Calculated properties

rigid-ion Morse (force field) gives α-PbO2-type GeO$_{2}$ a lowest q = 0 optical phonon frequency ν$_{opt}$ (minus sign if imaginary) of 195.9 1/cm.

r²SCAN gives Pd$_{2}$HfP$_{2}$ (space group P-3m1) a mean density of states in a window of roughly ±0.2 eV centred on E$_{F}$ of 0.596 states/eV per atom, an orientationally averaged unscreened plasma frequency of 5.885 eV, a free-carrier plasma energy in the ab plane of 5.774 eV, a Drude plasma energy ħω_p along the c axis of 6.102 eV, a ρ$_{0λ}$ averaged over transport directions of 8.930 10⁻¹⁶ Ω m² and a ρλ perpendicular to the c-axis of 9.226 10⁻¹⁶ Ω m².

HSE predicts that AgCuZnSiSe4 (space group I-4) (+0.5% biaxial strain in the (100) plane) (remark: without LO-TO splitting) has a highest optical phonon frequency at Γ of 415 1/cm.

r²SCAN+rVV10 predicts that Hg$_{4}$MgSe$_{2}$Te$_{3}$ (space group I-4m2) has a ΔE$_{f}$ of -0.34 eV per atom.

r²SCAN gives Ag$_{2}$Au$_{7}$Cu (space group C2) a mean density of states in a window of roughly ±0.4 eV centred on E$_{F}$ of 0.252 states/eV per atom, a highest Γ-point phonon frequency of the simulation cell of 166.0 1/cm and an Au$_{4}$Ag–Cu$_{4}$Ag mixing energy (Immm endmembers as reference) of -7.021 meV/atom.

PET-OMat-S (machine-learned potential) predicts that Ga$_{4}$Ag$_{4}$ScZr$_{3}$ (space group C2/m) has a Hill-averaged shear modulus G$_{H}$ of 41.03 GPa, a Young's modulus (Voigt–Reuss–Hill average) of 107.5 GPa, a highest Γ-point phonon frequency of the simulation cell of 224.7 1/cm, a ScAgGa–ZrAgGa mixing energy (P63/mmc endmembers as reference) of 0.877 meV/atom, a Voigt-Reuss-Hill Poisson ratio ν$_{VRH}$ of 0.310 and a longitudinal sound velocity v$_{l}$ (polycrystalline) of 4.411 km s⁻¹.

Experimentally, CuSrSeF (P4/nmm) has a band gap of 2.8 eV (film, UV-vis-NIR optical transmission). HISS predicts that CuSrSeF (space group P4/nmm) has a computed lowest direct band-gap energy E$_{dir}$ of 2.954 eV.

r²SCAN-L gives D022 Al$_{3}$Ti a mean density of states in a window of roughly ±0.2 eV centred on E$_{F}$ of 0.432 states/eV per atom and an average Fermi velocity of 4.684 10⁵ m/s.

WC predicts that Mo3RhPt2 (space group P4/mmm) has a mean density of states in a window of roughly ±0.2 eV centred on E$_{F}$ of 0.751 states/eV per atom.

r²SCAN predicts that MoSi$_{2}$C$_{3}$ (space group Imm2) has a lowest q = 0 optical phonon frequency ν$_{opt}$ (minus sign if imaginary) of 189.1 1/cm.

GGA-PBEsol gives PdNiCl6 (space group R-3) (remark: not the ground state) a bulk modulus B of 41 GPa.

GGA-PBEsol predicts that PtRh$_{2}$Co (space group I-4m2) has a longitudinal sound velocity v$_{l}$ (polycrystalline) of 5.597 km s⁻¹, an aggregate shear-wave velocity V$_{S}$ of 3.094 km s⁻¹ and an elastic-constant Debye temperature T$_{D}$ of 433.9 K.

r²SCAN+SOC predicts that La2CF2 (space group P-3m1) has an average electron effective mass of 0.70 m_e.

r²SCAN gives La3C2 (space group P-3m1) a mean density of states in a window of roughly ±0.2 eV centred on E$_{F}$ of 0.383 states/eV per atom, an orientationally averaged unscreened plasma frequency of 2.347 eV, a free-carrier plasma energy in the ab plane of 2.688 eV, a Drude plasma energy ħω_p along the c axis of 1.439 eV, a ρ$_{0λ}$ averaged over transport directions of 33.77 10⁻¹⁶ Ω m² and a ρλ perpendicular to the c-axis of 26.05 10⁻¹⁶ Ω m².

PET-OMat-S (machine-learned potential) gives Au$_{4}$LaBa (space group Cmmm) a V/N of 27.2 Å³ per atom.

When BaO (Fm-3m) is measured, the formation enthalpy is -548 kJ/mol (quoted experimental value). r²SCAN gives BaO (space group F-43m) a ΔE$_{f}$ of -2.67 eV per atom.

DFT-LDA predicts that PtSrO$_{3}$ (space group Cmcm) has a computed energy gap of 0.97 eV.

DD-r²SCANH predicts that SnLiF$_{3}$ (space group R3m) (on the lattice of LiGeF3) has a computed energy gap of 6.25 eV.

Experiment gives CaO (Fm-3m) a volume of 13.92 Å³/atom (298 K, diffraction). rev-vdW-DF2 predicts that rocksalt CaO has a V/N of 13.7 Å³ per atom.

GGA-PBEsol gives Zn$_{2}$ScBaGe$_{2}$ (space group P-3m1) a bulk modulus B of 61 GPa.

MACE-MPA-0 (machine-learned potential) predicts that BaIr2O6 (space group P-31m) has a Hill-averaged shear modulus G$_{H}$ of 25.97 GPa, a Young's modulus (Voigt–Reuss–Hill average) of 70.74 GPa, an elastic constant C$_{11}$ of 160.7 GPa, an elastic constant C$_{12}$ of 101.6 GPa, an elastic constant C$_{13}$ of 50.63 GPa and an elastic constant C$_{33}$ of 96.07 GPa.

GAM gives GaAuNi$_{2}$ (space group Fm-3m) (remark: without LO-TO splitting) a highest optical phonon frequency at Γ of 230 1/cm.

Measurements on Ni3Fe (Pm-3m) find a volume of 11.14 Å³/atom (diffraction). GGA-PBEsol gives L12 Ni3Fe (space group Pm-3m) a V/N of 10.6 Å³ per atom.

vdW-DF2 predicts that NaK2I3 (space group P-3m1) has a lowest q = 0 optical phonon frequency ν$_{opt}$ (minus sign if imaginary) of 41.39 1/cm.

HSE predicts that AlB$_{4}$N$_{4}$P (space group R3m) has a computed lowest direct band-gap energy E$_{dir}$ of 2.357 eV.

DD-RSH-CAM gives TlNbO4 (space group Pnc2) (on the lattice of InNbO4) a computed lowest direct band-gap energy E$_{dir}$ of 4.604 eV.

HSE predicts that Ni3SbSn2 (space group P6/mmm) has a computed energy gap of 0.00 eV.

r²SCAN gives AgIr7 (space group P4/mmm) a computed energy gap of 0.00 eV.

GGA-PBEsol predicts that TeSe$_{3}$O$_{12}$ (space group P2) (remark: doubtful) has a static ε$_{r}$ of 14.1.

r²SCAN+D3(BJ) gives MoReSSe$_{3}$ (space group P3m1) (remark: without LO-TO splitting) a highest optical phonon frequency at Γ of 431 1/cm.

HISS predicts that Cu$_{3}$Ba$_{2}$S$_{5}$ (space group Cmmm) (+3% biaxial strain in the (001) plane) (remark: doubtful: it relaxed to a cell whose proportions differ from the given one's by over 8%) has a V/N of 25.9 Å³ per atom.

PET-OMat-S (machine-learned potential) gives CdZnFe$_{2}$Ti$_{8}$ (space group I4/mmm) (-0.75% uniaxial strain along [001]) a V/N of 15.8 Å³ per atom.